First-principles data

Formula	Symmetry	Case	Functional	Remark	Result	experiment
MgY2S3	I4/mmm	(110) surface, 10.7 Å film	r2SCAN+SOC	doubtful: it includes the strain energy of another functional's geometry	surface energy per unit area 0.66 J/m^2	-
MgTa2Se4	Pnnm	-	PET-MAD-S 1.6+D3(BJ) (machine-learned potential)	-	E_form -1.07 eV/atom	-
strontium manganese oxide (Sr₂Mn₂O₅)	#55	-	r2SCAN	not the ground state	unit-cell parameter a 5.523 angstrom; length of lattice vector b 10.84 angstrom; c-axis length 3.800 angstrom	a = 5.523, b = 10.761, c = 3.811 Å (diffraction, on the paper's own axes)
Nb-Rh-Ni compound NbRhNi₂	#59	substitutional ruthenium impurity at the rhodium site (Ru_Rh), 1 in 8	r2SCAN+rVV10	-	density of states within about 0.4 eV of the Fermi energy 0.642 states/eV per atom	-
beryllium cadmium zinc telluride (BeCdZnTe₃)	#156	(11-20) face, 4.3 Å film	r2SCAN	-	electron affinity χ 2.94 eV	-
MgPb₂S₂Se (11-20)	#164	8.1 Å film	r2SCAN	-	calculated lowest direct band-gap energy E_dir 2.077 eV	-
Fe-Rh-Co compound FeRhCo₂	#119	(100) face, 3.6 Å film	HSE06	-	WF 4.31 eV	-
Au2In2BiSb	P-4m2	Sn substituting for In (site 1 of 2), 12.5% Sn	r2SCAN	-	unit-cell parameter a 4.795 angstrom; c-axis length 6.753 angstrom; doped-site bond distance d_avg, averaged over the 4 nearest neighbours 2.863 angstrom; relative change in volume per atom 0.365 %	-
Zr-Pd-Al compound Zr₃Pd₂Al	#123	-	vdW-DF3-opt2	-	density of states within about 0.4 eV of the Fermi energy 0.901 states/eV per atom	-
Sc-Pt-Ni compound Sc₃PtNi₂	#123	-	r2SCAN	-	density of states within about 0.4 eV of the Fermi energy 0.617 states/eV per atom	-
TiWCo6Al4	Pmmm	-	PBEsol	-	atomic volume 11.9 Å3/atom	-
SrAcO₂I	#107	substitutional tellurium impurity at the iodine site (Te_I), 1 in 5	r2SCAN	-	total spin magnetic moment of the cell 1 μB; largest local magnetic moment (spin contribution) 0.392 μB	-
tantalum vanadium boride (Ta₄VB₆)	#10	-	PBEsol	-	density of states within about 0.4 eV of the Fermi energy 0.300 states/eV per atom	-
Y2N	I41/amd	-	PBEsol	-	atomic volume 20.0 Å3/atom	-
Mg3Y2CuAu	Amm2	-	r2SCAN	-	density of states within about 0.4 eV of the Fermi energy 0.594 states/eV per atom; ΔE_mix vs. Cmmm Mg₃Y₂Cu₂ and Cmmm Mg₃Y₂Au₂ -3.103 meV/atom	-
strontium vanadium aluminum sulfide (SrVAlS₄)	#125	-	vdW-DF	-	largest local magnetic moment (spin contribution) 1.873 μB	-
Ag-Cu-Al compound AgCuAl₄	#156	(11-20) face, 8.5 Å film	HISS	doubtful	density of states within about 0.2 eV of the Fermi energy 0.235 states/eV per atom	-
lanthanum rhodium germanide (La₂RhGe)	#38	neutral boron interstitial (Bᵢ), 24-atom cell	r2SCAN	-	maximum atomic displacement in the host lattice 0.487 angstrom	-
VW2Si6	C222	(001) surface, 19.3 Å film	HSE06	-	density of states within about 0.2 eV of the Fermi energy 0.250 states/eV per atom	-
Pb₄SnS₃Se₂	#44	substitutional silver impurity at the lead site (Ag_Pb) (site 4 of 4), 1 in 12	r2SCAN	-	unit-cell parameter a 4.207 angstrom; length of lattice vector b 6.001 angstrom; c-axis length 21.15 angstrom; doped-site bond distance d_avg, averaged over the 6 nearest neighbours 2.943 angstrom; relative change in volume per atom -2.556 %	-
Ni-Fe-Co-Pt compound Ni₆Fe₄CoPt	#1	-	BEEF-vdW	-	magnetic moment 1.39 μB/atom	-
titanium molybdenum carbide (TiMoC)	#160	(11-20) face, 4.5 Å film	LDA	-	WF 3.88 eV	-
CrRu2	Pnma	-	HSE06	doubtful: it includes the strain energy of another functional's geometry	E_form 0.43 eV/atom	-
Ga6As5Sb	P3m1	neutral As vacancy (site 2 of 5), 36-atom cell	HSE06	doubtful: the moment doesn't fit the electron count, so bands are partly filled on this k-mesh	calculated energy of the lowest unoccupied state relative to the highest occupied state 0.000 eV; total spin magnetic moment of the cell 2 μB; largest local magnetic moment (spin contribution) 0.175 μB	-
potassium mercury selenide (KHgSe)	#12	(001) face, 7.2 Å film	r2SCAN	-	ionization energy 3.48 eV	-
titanium tantalum aluminum carbide (Ti₃TaAl₂C₂)	#156	(11-20) face, 7.6 Å film	r2SCAN	-	WF 3.29 eV	-
titanium copper telluride (Ti₆CuTe₂)	#189	(10-10) face, 6.1 Å film	PBEsol+DMFT	-	maximum long-time d-shell magnetic moment in the paramagnetic phase 0.560 μB; maximum equal-time d-shell moment 1.757 μB; quasiparticle mass enhancement 1/Z 1.440	-
Zr-Co-Pt-Al compound Zr₃Co₂PtAl₃	#189	substitutional rhodium impurity at the cobalt site (Rh_Co), 1 in 6	r2SCAN	-	density of states within about 0.4 eV of the Fermi energy 0.537 states/eV per atom	-
Pd2BiTe3	P-3m1	Se substituting for Te, 1 in 18	AM05	doubtful: it includes the strain energy of another functional's geometry	ΔE_sub 0.10 eV	-
lanthanum iridium platinum silicide (LaIrPtSi₂)	#129	(100) face, 6.3 Å film	N12-SX	-	calculated band gap 0.00 eV	-
lanthanum copper oxide (LaCuO₃)	#40	(010) face, 12.7 Å film	PBEsol	-	ionization energy 4.74 eV	-
Ta₂WS₅Se	#8	two-dimensional structure, 1 layer	r2SCAN-L	doubtful: it includes the strain energy of another functional's geometry	E_form -1.01 eV/atom	-